Calculated properties

## BiCoSb2 [Immm]
r²SCAN+rVV10 results
energy of formation: 0.0 eV per atom

## TlAgZn2As2S6 [I-42m], (101) surface
r²SCAN results
remark: perhaps lowered by a distortion
surface energy: 0.3 J/m²

## AcCoC2 [P41]
r²SCAN results
calculated band gap: 0.2 eV

## PtSe6Zr2 [P-31m]
r²SCAN+rVV10 results
energy of formation: -1.1 eV per atom

## GaGe2Li3 [Cmcm], (100)-oriented surface
r²SCAN+rVV10 results
work function: 3.3 eV

## K5CuO2(O2) [P212121], (110) surface
r²SCAN+U results
remark: may be polar
surface energy: 0.3 J/m²

## As4BeSn2Zn [I-4]
r²SCAN results
calculated least direct gap: 0.78 eV

## hexagonal Si2Ta
r²SCAN results
shear modulus: 157 GPa
Young's modulus: 371 GPa
experimental value: shear modulus 151 GPa (295 K, resonant ultrasound spectroscopy), Young's modulus 359 GPa (295 K, resonant ultrasound spectroscopy)